Calculated properties

C22H10Cl4N2 in P-1, at 3 GPa by BEEF-vdW → atomic volume 11 Å³/atom [measured: C22H10Cl4N2 (P-1) at ambient pressure: volume 12.57 Å³/atom (174 K, diffraction)]
GaBN2 in P3m1, +2% biaxial strain in the (0001) plane, other dimensions held by LDA → effective mass of electrons 0.38 m0
orthorhombic LaAgInGa₂ in Imm2 by BEEF-vdW → N(E) within ~0.2 eV of EF 0.328 states/eV per atom
cubic Mg₄Hf₄Cu₃AgAu₄ in P4̄3m by PET-MAD-S 1.6 (machine-learned potential) → enthalpy of formation -0.3 eV/atom
rhombohedral Ge₆PbSe₈ in R3̄ by optB88-vdW → N(E) within ~0.4 eV of EF 0.389 states/eV per atom
orthorhombic V₃GeN in Cmcm, biaxially strained by +1.2% in the (001) plane by CHGNet 0.3.0 (machine-learned potential) → atomic volume 12 Å³/atom
SrPbLa2CoTe2O12 in R3, on the lattice of BaSrLa2CoTe2O12 by r2SCAN+rVV10 → highest spin moment of any atom 2.635 Bohr magnetons
rock-salt PuSb, biaxially strained by +2.25% in the (001) plane by mBEEF → atomic volume 31 Å³/atom [measured: unstrained PuSb (Fm-3m): volume 30.39 Å³/atom (diffraction)]
monoclinic C₁₄H₂₄N₂NiO₁₅P₄ in C2/c, biaxially strained by -2% in the (001) plane by r2SCAN+rVV10 → atomic volume 9 Å³/atom [measured: unstrained C14H24N2NiO15P4 (C2/c): volume 9.56 Å³/atom (293 K, diffraction)]
tetragonal Ag₂AlTlS₄ in I4̄ by r2SCAN (remark: doubtful) → hole effective mass mh* harmonically averaged over directions 0.693 m0
monoclinic AgVI₄ in C2 by MACE-MPA-0 (machine-learned potential) → bulk modulus B0 4 GPa
tetragonal Sr₂Pd₄ZnPb₃ in P4̄m2 by OFR2 → atomic volume 23 Å³/atom